Simulation summary

| Crystal | Space group | Case | Theory | Remark | Result | experimental value |
|---|---|---|---|---|---|---|
| (2×1)-reconstructed Si(100) surface with each dimer atom capped by one H | - | O atom (in CH3O; bonded to C, and to Si of the surface) of reacted HCHO (turned into CH3O (with H from the slab, on Si)), coverage 0.85 per nm² | r2SCAN+rVV10 | other products may be lower | bond distance R(O–C) 1.42 Å; interatomic distance of the O-Si bond (adsorbate to substrate) 1.65 Å; vertical distance above the highest heavy atom of the adsorbate-free surface 1.6 Å | - |
| phenol adsorbed on TiN(111), with a full layer of NH in the places of the next N | - | coverage 1.08 per nm², intact | r2SCAN+rVV10 | an idealized termination | shortest hydrogen bond donated by the adsorbate's O-H group, H···N distance 2.11 Å; largest change in O–H bond distance upon adsorption 0.018 Å | - |
| Rh5B4 | P63/mmc | - | rev-vdW-DF2 | has imaginary modes | V/N 10.8 Å^3/atom | volume = 10.72 Å³/atom (diffraction) |
| a-SiO2 (4.1 OH/nm²) | - | reaction O-H* + Ru(dmbd)(CO)3 → O-Ru(CO)3(dmbd·H)* (Ru(dmbd)(CO)3 = tricarbonyl(2,3-dimethylbutadiene)ruthenium) at a full inhibitor layer of acetic acid (bound by AcOH + OH* → C2H3O2* + H2O; 3.4 per nm²), less one molecule per cell,, 1.45 nm² cell, gas at 10 Pa | transition-state theory on r2SCAN+rVV10 | not checked against measurements; one patch of a glass that a learned potential made; the product can fall back, so it assumes a further step that takes 1 s; the slab has a lower form; with estimated vibrations | lg(r_net / s⁻¹) per site, competing pathways excluded, T = 150 °C -10.3; lg(r_net / s⁻¹) per site, competing pathways excluded, T = 250 °C -10.9; lg(r_net / s⁻¹) per site, competing pathways excluded, T = 350 °C -11.6 | - |
| HfZrO4 | Pc | complex of an interstitial hydrogen atom and an oxygen self-interstitial, an ordered alloy, in its lowest form at each charge | hybrid DFT (HSE06) | not checked against measurements | lowest diagonal component of the elastic dipole tensor in its principal axes, for charge state +1 and a Fermi level at the valence band edge (positive if it swells the crystal) 4.1 eV; intermediate principal double-force moment of the defect (elastic dipole, positive = expansive), charge +1, Fermi level at the top of the valence band 10.5 eV; maximum principal elastic dipole, charge +1, EF − E_VBM = 0 (positive for expansion) 19.4 eV | - |
| a-Al2O3 (7.2 OH/nm²) | - | reaction Mo(CO)6 → Mo(CO)5* + CO at a full inhibitor layer of pyridine (bound by pyridine → pyridine*; 0.9 per nm²), 1.11 nm² cell, gas at 10 Pa | transition-state theory on r2SCAN+rVV10 | not checked against measurements; one patch of a glass that a learned potential made; the slab has a lower form; with estimated vibrations | Arrhenius parameter Ea for the rate constant from the adsorbed state at 250 °C 1.11 eV; log10(ν / s⁻¹) of the reaction out of the adsorbed state at 250 °C 12.3; base-10 logarithm of the unimolecular rate constant from the adsorbed state in s⁻¹ at 250 °C 1.6; log10 of the backward rate constant (s⁻¹) at 250 °C 7.0; log10 of the reaction probability per impingement at T = 250 °C -7.4 | - |
| MeOH adsorbed on bare Si0.5Ge0.5(100), with buckled dimers (p(2×2)) | - | coverage 0.82 per nm², intact | r2SCAN+rVV10 | this method missed its lab check; one random arrangement of the alloy | adsorption energy, defined as E(adsorbate/surface) − E(surface) − E(free adsorbate) -1.18 eV | - |
| gaseous ZnEt2 | - | name: diethylzinc (DEZ) | ωB97X-D3(BJ) | - | net atomic charge of zinc in the Hirshfeld scheme 0.48 e; net charge on each ethyl moiety from Hirshfeld population analysis -0.24 e | - |
| cyclo-C(CH)CH(O)CHCCCH_ads at the Ru(10-11) surface | - | - | rev-vdW-DF2 | this method missed its lab check | formation energy referenced to gas-phase CH4, H2O and H2 6.62 eV | - |
| one Si atom replacing C in the vicinity of the SiO2/4H-SiC(11-20) interface | - | 3.7 Å into the 4H-SiC from interface 2, at a site bonded to 4 Si | hybrid DFT (HSE06) | one site in one model | total spin magnetisation in charge state +1 1 Bohr magnetons; distance from the Si atom to its nearest bonded neighbor, C, in the +1 charge state 1.989 Å; IAO partial charge on Si (charge state +1) 0.65 e; Hirshfeld spin on the main spin-bearing atom, Si, q = +1 0.18 Bohr magnetons | - |
| free-standing (110)-cut membrane of rutile-structured TiO2 (P42/mnm) comprising 8 cationic layers | - | bare | r2SCAN+rVV10 | not checked against measurements; these methods wrongly put other TiO2 phases below rutile | total energy minus that of the bulk rutile (P42/mnm) phase 132.3 meV per cation | - |
| Rh(111) (clean surface) | - | Cl atom (bonded to 3 Rh of the surface) of reacted NbCl5 (split into Cl4Nb (on Rh) and Cl (on Rh)), coverage 1.01 per nm² | r2SCAN ΔSCF on r2SCAN+rVV10 geometries | not checked against measurements; other products may be lower | chemical shift ΔEb of the Cl 2p3/2 photoelectron line against its mean position for the different Nb-bonded Cl atoms in NbCl5 vapour, on adding the substrate's work function before adsorption -2.12 eV; initial-state part of the Cl 2p3/2 shift (relative to Cl bonded to Nb in gaseous NbCl5, the mean over its unlike such atoms, after adding the adsorbate-free surface's work function) 0.67 eV; final-state (screening) part of the Cl 2p3/2 shift (relative to Cl bonded to Nb in gaseous NbCl5, the mean over its unlike such atoms, after adding the adsorbate-free surface's work function) -2.79 eV | - |
| CoO(acac) adsorbed on Co(0001) | - | acac: acetylacetonate | RPBE//rev-vdW-DF2 | the same calculation in rev-vdW-DF2 missed its lab check | formation energy taking Co(s), CH4(g), H2O(g) and H2(g) as the reference states 6.75 eV | - |
| gas-phase dissociative ionization e⁻ + LaCl3(NHMe2) → LaCl3 + HNMe2⁺ + 2 e⁻ | - | - | ωB97M-V//ωB97X-D3(BJ) | not checked against measurements | 0 K thermochemical limit for the reaction 9.63 eV | - |
| amorphous In-Ga-O with In:Ga = 3:1 | - | O atom (bonded to 2 In and 1 Ga at 1.84 to 2.20 Å), defect-free, quenched sample 3 | LAK on r2SCAN geometries | such values missed their lab check; a learned potential made the glass | C_Q (e²qQ/h) of ¹⁷O 5.53 MHz | - |
| MgO | Fm-3m | γ-line for a rigid shift of 1/2[1-10] on the (110) plane, under 3% tensile strain along the plane's normal, counting the work against that constant stress | DFT (r2SCAN) | not checked against measurements | unstable SFE with out-of-plane relaxation only 791 mJ/m²; fraction of the full slip at which the generalized stacking fault energy peaks, relaxed only along the normal 0.5; ideal shear strength (atoms relaxed only normal to the slip plane) 10.98 GPa | - |
| gas-phase reaction Si(CH3)3(N(CH3)2) + SiF(OH)(OSiH3)2 → Si(CH3)3(OSiF(OSiH3)2) + HN(CH3)2 | - | second reactant: a molecular model of a silanol beside a fluoride; surface modeled: silica | PW6B95-D3(BJ)//ωB97X-D3(BJ) | not checked against measurements | enthalpic barrier at 298 K from infinitely separated reactants along the singlet reaction path 15.6 kJ/mol | - |
| zircon (ZrSiO4) | - | complex of an interstitial hydrogen atom and an interstitial hydrogen atom, charge 0, atom: Zr with 8 O at 2.14 to 2.28 Å and 2 H at 2.22 Å, 2.2 Å from the defect | DFT (r2SCAN) | - | Zr Bader charge q (ground state) 2.74 e; Δq_Bader(Zr) relative to the pristine bulk -0.01 e | - |
| the reaction Al(CH3CH(CH2)CH3)2(N(CH3)2)* → Al(CH3CH(CH2)CH3)(N(CH3)2)* + CH3CH(CH2)CH3* on Al-terminated Al3Ti(110) | - | - | optB88-vdW//rev-vdW-DF2 | this method puts whole depositions too far uphill | reaction energy at infinite separation of the adsorbed species -0.25 eV | - |
| the gas-phase dissociative electron attachment e⁻ + CrH → Cr⁻ + H | - | - | PBE0-D3(BJ)//ωB97X-D3(BJ) | not checked against measurements | 0 K thermochemical limit for the reaction 1.75 eV | - |
| amorphous In-Ga oxide (In:Ga = 1:5) | - | Ga atom (bonded to 4 O at 1.82 to 1.87 Å) (the lower in coupling of 2 such), defect-free, quenched sample 2 | DFT (r2SCAN) | such values missed their lab check; a learned potential made the glass | ⁷¹Ga quadrupolar coupling constant C_Q 12.6 MHz; η (EFG) 0.58 | - |
| polar tetragonal (P4mm) PbTiO3(001) slab between the (001) faces of two short-circuited platinum electrodes | - | 17 cation planes thick, ending in PbO, fcc Pt strained to fit the film, abrupt single-domain model, with Sr in place of all the outermost cations at its top interface, polarized toward the top interface, planes counted from the interface that the polarization points away from | r2SCAN+rVV10 | not checked against measurements | cation–anion polar displacement along the film normal in cation plane 1 0.38 Å; cation–anion polar displacement along the film normal in cation plane 2 0.21 Å; cation–anion polar displacement along the film normal in cation plane 3 0.31 Å; cation–anion polar displacement along the film normal in cation plane 4 0.24 Å; cation–anion polar displacement along the film normal in cation plane 5 0.30 Å; cation–anion polar displacement along the film normal in cation plane 6 0.24 Å | - |
| wurtzite ZnO:Ti with 4.17% cation-site substitution and 4.17% of cation sites vacant for charge compensation | - | stress-free, one quasi-random Zn44Ti2O48 cell, single domain | DFT (r2SCAN) | the same calculation in r2SCAN+rVV10 missed its lab check | piezoelectric strain coefficient d33 14.0 pm/V; piezoelectric strain coefficient d31 -6.7 pm/V; piezoelectric strain coefficient d15 -12.5 pm/V; d33,f of a substrate-clamped film along the c axis 7.11 pm/V | - |
| wurtzite AlN with 16.7% Mg and 8.33% Ta on the cation sublattice | - | stress-free, one quasi-random Al36Mg8Ta4N48 cell | DFT-PBEsol | - | static dielectric constant in the c-plane, strain-clamped 9.06; static dielectric constant parallel to c at constant strain, ε∥^S 11.14 | - |